First-principles data

## ordered Cs1.5K4.5ZnSe4 (Cm)
GGA-PBE results
average distance from K to its 9 nearest neighbors: 3.634 angstrom
average distance from Cs to its 9 nearest neighbors: 3.780 angstrom

## zinc-blende AlN, (110)-oriented surface, 13.9 Å slab
GGA-PBE results
calculated smallest valence-to-conduction band gap at the same k-point: 2.795 eV
lab value: AlN (F-43m): smallest direct gap = 5.93 eV (film, spectroscopic ellipsometry)

## ordered Hf0.5Zr0.5N (R-3m)
GGA-PBEsol results
DOS near E_F (about ±0.4 eV): 0.317 states/eV per atom

## CoCuAl3 (P3m1)
GGA-PBEsol results
remark: without LO-TO splitting
highest-frequency Γ mode without LO–TO splitting: 383 cm⁻¹

## mitrofanovite Pt3Te4, neutral Te monovacancy (site 1 of 2), 28-site supercell, μ_Te at the Te-rich limit
GGA-PBEsol results
remark: doubtful: it includes the strain energy of another functional's geometry
ΔE_f: 2.60 eV

## Ga2AlN3 (Imm2), (010)-oriented surface, 19.1 Å slab
HSE06@PBE results
ionization energy: 6.78 eV

## zinc-blende NbN (F-43m)
r²SCAN results
volume: 13.4 Å3/atom
lab value: NbN (Fm-3m): volume = 10.57 Å³/atom (diffraction)

## WP (P-6m2)
GGA-PBEsol results
DOS near E_F (about ±0.2 eV): 0.381 states/eV per atom
average band velocity magnitude at E_F: 6.849 10⁵ m/s

## PtTe (R-3m), (11-20)-oriented surface, 7.9 Å slab
GGA-PBE results
vacuum work function: 4.79 eV

## marcasite RuP2, neutral P monovacancy, 24-site supercell, μ_Ru at the Ru-rich limit
vdW-DF2 results
remark: doubtful: it includes the strain energy of another functional's geometry
ΔE_f: 2.02 eV

## Zn2NCl (R3m), 2D form, layer count 2
HSE results
remark: doubtful
ionization energy: 4.05 eV

## PbSnO2 (P2_1/m)
rev-vdW-DF2 results
volume: 19.2 Å3/atom

## L12 NbZn3, Cd on the Zn site, substitution level 1/24
PET-OMAD-S (machine-learned potential) results
substitution energy: 0.65 eV

## rock-salt LiCl (Fm-3m)
BLYP results
mean electronic dielectric constant ε_∞: 2.961
orientationally averaged refractive index in the long-wavelength limit: 1.721
double refraction (n_e − n_o): 0.000
lab value: electronic permittivity = 2.68, refractive index = 1.662 (NaCl type, at 589 nm, 291 K)

## Mg2SnCdSe4 (P4/mmm), In on the Cd site, substitution level 1/4
DFT-LDA results
remark: doubtful: it includes the strain energy of another functional's geometry
substitution energy: 0.13 eV

## InN (F-43m), (110)-oriented surface, 12.5 Å slab
AM05 results
ionization energy: 5.14 eV

## B1 ZnO, (110)-oriented surface, 9.2 Å slab
PBE+D3 results
remark: doubtful: it includes the strain energy of another functional's geometry
surface energy σ: 1.77 J m⁻²

## CSi2 (P3m1), neutral C monovacancy (site 2 of 2), 24-site supercell, μ_Si at the Si-rich limit
DFT-LDA results
remark: doubtful: it includes the strain energy of another functional's geometry
ΔE_f: 3.29 eV

## L12 PdCu3, (111)-oriented surface, 10.6 Å slab
GGA-PBE results
remark: doubtful: it includes the strain energy of another functional's geometry
surface energy σ: 1.24 J m⁻²

## 2H-WSSe, 2D form, layer count 3
rev-vdW-DF2 results
remark: doubtful
electron affinity χ: 3.44 eV

## VNbMo2O10 (P4mm), neutral O monovacancy (next to 1 V), vs. pure elements, 28 atoms/cell
MS2 results
remark: doubtful: it includes the strain energy of another functional's geometry
ΔE_f: 2.66 eV

## ordered Sn0.2Si0.8 (Cm), Al on the Sn site (site 2 of 2), substitution level 1/6
GGA-PBEsol results
calculated E_LUMO − E_HOMO: 0.000 eV

## ordered Ba0.5Sr0.5 (Pm-3m)
PET-OMAD-S (machine-learned potential) results
arithmetic mean of the Voigt and Reuss shear moduli: 5.44 GPa
polycrystalline Young's modulus (Hill): 13.79 GPa
ΔE_mix vs. Im-3m Sr and Im-3m Ba: 1.354 meV atom⁻¹
ν_H: 0.269

## gamma-Ba4Ta2O9 (P6_3/m), neutral Ba monovacancy (site 3 of 3), vs. pure elements, 30 atoms/cell
GGA-PBE results
remark: doubtful: it includes the strain energy of another functional's geometry
ΔE_f: 7.77 eV